Calculations on cubic perovskite RbUO3 with GGA-PBE yield a volume of 16.6 Å³ per atom. Measurements on it find a volume of 16.15 Å³/atom (diffraction). Calculations on trigonal BaMn(SO4)2 (P321, #150) with r²SCAN yield a volume of 14.4 Å³ per atom.